Within r2SCAN+D3, α-V2O5 (Pmmn) is found to have a volume per atom of 12 Å³/atom. Measurements on V2O5 (Pmmn) find a volume of 12.80 Å³/atom (292 K, diffraction).